Within MACE-MPA-0 (machine-learned potential), Ru4SnSi3 [R3] is found to have a formation energy per atom of -0.4 eV/atom.
Within PET-MAD-S 1.6 (machine-learned potential), cuprite red copper oxide is found to have a volume per atom of 13 Å3/atom. Measurements on it find a volume of 12.97 Å³/atom (diffraction).
Within SevenNet-0 (machine-learned potential), LaScTa2O8 [Cm] is found to have a volume per atom of 14 Å3/atom.
LuRu3C [Pm-3m] (+1.2% biaxial strain in the (110) plane) was studied in PBEsol, where its electronic density of states near the Fermi level (within about 0.2 eV) equals 0.754 states/eV per atom, its ΔE vs. the undeformed cell equals 5.656 meV/atom and its mean in-plane stress (negative in compression) equals 5.523 GPa.
α-cristobalite-like CO2 [P41212] (-1.2% biaxial strain in the (001) plane) was studied in r²SCAN, where its electron effective mass m* equals 0.87 m0.
Within PBE, Mg6SnZnSe8 [C2/m] (-3% biaxial strain in the (001) plane, other dimensions held) is found to have a ΔE vs. the undeformed cell of 18.69 meV/atom and a mean in-plane stress (negative in compression) of -4.878 GPa.
CuPt-ordered Ga2PAs was studied in PBE0@PBE, where its calculated Eg equals 2.1 eV. Experiment gives Ga2PAs (alloy, F-43m) a band gap of 2.0 eV (300 K).
Within r²SCAN, HfTiNb2N4 [P2/m] (-0.75% biaxial strain in the (001) plane) is found to have a calculated Eg of 0.0 eV.
Within PBE, germanium(IV) selenide (GeSe2) [I-42d] (+1.5% uniaxial strain along [001]) is found to have a calculated direct gap Eg,dir of 1.658 eV. Experimentally, unstrained GeSe2 (P21/c) has a band gap of 2.5 eV (crystalline).
ScTaAl2 [Pmn21] was studied in LDA, where its electronic density of states near the Fermi level (within about 0.2 eV) equals 0.640 states/eV per atom.
Within PBEsol, manganous oxide (MnO) [R-3m] is found to have a formation energy per atom of -1.3 eV/atom. Experimentally, MnO (cubic, Fm-3m) has a formation enthalpy of -385 kJ/mol (298 K).
Hf2TiVO8 [Cm] was studied in r²SCAN (remark: doubtful), where its electron effective mass m* equals 3.74 m0.
Within PBE, In2AlN2Sb [I-4m2] is found to have a formation energy per atom of -0.2 eV/atom.
Within r²SCAN, CdZnTe2 [Cm] (-1.5% biaxial strain in the (001) plane) is found to have an electron effective mass m* of 0.11 m0.
GaAlAs2 [Cm] (+1% biaxial strain in the (001) plane) was studied in PBEsol, where its volume per atom equals 23 Å3/atom.
Within LDA, wurtzite SiGe [P63mc] (+1% uniaxial strain along [1-100]) (remark: without LO-TO splitting) is found to have an ω_max(Γ) of 412 1/cm. When Si0.5Ge0.5 (diamond-type random alloy, Fd-3m) is measured, the highest zone-centre phonon is 490 cm⁻¹ (film, 300 K, Raman scattering).
Within PBE, Ba2ZrSnO6 [Fm-3m] (+1.5% uniaxial strain along [111], other dimensions held) (remark: doubtful) is found to have a harmonic average of the effective mass of holes over crystal directions of 1.242 m0.
Within PBE, FeRu3Zn2Pb2 [I4mm] is found to have a total density of states (TDOS) at EF of 0.883 states/eV per atom, a spin polarization near the Fermi level of -48.05 % and a largest atomic spin magnetic moment of 2.582 Bohr magnetons.
Within GW (G0W0 from PBEsol), tetrachlorotitanium (TiCl4) [P2/c] is found to have a calculated direct gap Eg,dir of 4.795 eV.
Within PET-OMAD-S (machine-learned potential), Ta2W3C2N3 [P3m1] is found to have a lowest optical-branch frequency at the BZ center (negative for an imaginary mode) of 78.47 1/cm.
Within r²SCAN, delafossite CuTaN2 [R-3m] (+0.8% biaxial strain in the (10-10) plane) (remark: doubtful) is found to have an electron effective mass m* of 0.36 m0.
Within GW (G0W0 from PBEsol), InGa3Se2S2 [P3m1] (at 4 GPa) is found to have a calculated Eg of 1.6 eV.
Within LDA, rhombohedral moly disulfide (+3.6% uniaxial strain along [11-20]) (remark: without LO-TO splitting) is found to have an ω_max(Γ) of 464 1/cm. Experimentally, unstrained MoS2 (P63/mmc) has a highest zone-centre phonon of 470 cm⁻¹ (300 K, infrared reflectivity).
tripotassium arsenide (K3As) [Fm-3m] (+2% biaxial strain in the (110) plane) was studied in PBE+D3(BJ), where its calculated Eg equals 0.5 eV.
CaSrRu2O6 [Fm-3m] was studied in MACE-MPA-0 (machine-learned potential), where its volume per atom equals 12 Å3/atom.
rock-salt rubidium fluoride [Fm-3m] was studied in PBE, where its static dielectric constant equals 7. Experimentally, it has a static permittivity of 6.5 (table mostly at 300 K).
Within PBE+D3(BJ), InGa2Al2Sb5 [Imm2] (at 2 GPa) is found to have a volume per atom of 29 Å3/atom.
BaSrTiZrO6 [F-43m] was studied in PBEsol (remark: without LO-TO splitting), where its ω_max(Γ) equals 805 1/cm.
Within PBEsol, FeTaO2S2 [P2/m] is found to have a volume per atom of 15 Å3/atom.
Within PBEsol, TiNbO4 [Cmmm] is found to have a ρ of 5.144 g/cm^3, a ⟨dNN⟩ of 1.982 Å, a cell parameter a of 6.620 Å, a b-axis lattice constant of 6.755 Å, a c of 2.956 Å and an average distance from the Ti site to its 6 nearest neighbors of 1.976 Å.
Within PBEsol, SnSiGe2 [P-4m2] is found to have a B0 of 64 GPa.
Within PBE, RbNaH2O2 [Pm] (-1% uniaxial strain along [001]) is found to have a calculated Eg of 2.5 eV.